DFT results

At the MACE-MPA-0 (machine-learned potential) level, CdZnIn4O8 in F-43m (uniaxially strained by +0.75% along [001]) shows an energy relative to the unstrained structure of 0.245 meV/atom and an applied uniaxial stress (σ > 0 for tension) of 0.755 GPa. According to DFT (r2SCAN), cubic perovskite KZnF3 in Pm-3m ([001] axis strained by -2.4%, remaining dimensions unchanged) has a total (electronic + ionic) dielectric constant of 8.0. Experiment gives unstrained KZnF3 (Pm-3m) a static permittivity of 8.6 (single crystal, infrared reflectivity at room temperature). At the PBE+D3 level, In2GaP2As in Imm2 (biaxially strained by +1.5% in the (001) plane, cell otherwise fixed) (remark: doubtful: the gap is so narrow that the bands may be crossed or inverted) shows a computed Eg^dir of 0.066 eV. According to DFT (PBE), Ti3IrSi4 in Pm (-0.5% (001) biaxial strain) has a computed bandgap of 0.00 eV. At the SevenNet-0 (machine-learned potential) level, CaMgGe in F-43m shows an incompressibility of 41 GPa. According to DFT (PBE), GeSi3O8 in P321 (remark: doubtful: it includes the strain energy of another functional's geometry) has a relative energy E_rel (reference: P3 ordering) of 0.013 meV/atom. At the DFT (PBE) level, CdZnSe2 in P-4m2 shows an average volume per atom of 26.4 Å³ per atom. At the SevenNet-l3i5 (machine-learned potential) level, Pb3HfTi2O9 in Cmmm shows an E_f of -2.37 eV per atom. At the DFT (PBEsol) level, PtCo2Al6 in P4/mmm (under 2 GPa) shows a DOS within ~0.2 eV of EF of 0.504 states/eV per atom. At the WC level, rock-salt CsF in Fm-3m (at 4 GPa) shows a harmonic mean of the directional hole effective masses of 1.570 m_0. According to DFT (r2SCAN), HfZr2Nb2N5 in R3m (-1.6% (0001) biaxial strain) has an average volume per atom of 11.2 Å³ per atom. At the hybrid DFT (HSE06) level, rutile CrO2 shows a magnetization M of 0.67 μB per atom. In the lab, it shows a saturation moment per atom of 0.69 μB (rutile).